{"compound": "Pt2Ni2GeSi3", "space_group": "Pm", "system": "-0.8% biaxial strain in the (010) plane", "method": "PBEsol", "volume [Å³ per atom]": 13.7}
{"compound": "Na3AsSe4", "space_group": "I-43m", "method": "PET-OMAD-S (machine-learned potential)", "volume [Å³ per atom]": 24.2}
{"compound": "chalcopyrite AgGaS2", "space_group": "I-42d", "system": "started as Cc", "method": "PET-OMAD-S (machine-learned potential)", "volume [Å³ per atom]": 21.0, "experiment": "volume = 21.15 Å³/atom (diffraction)"}
{"compound": "CaSrBi", "space_group": "Imm2", "method": "PBEsol", "volume [Å³ per atom]": 35.1}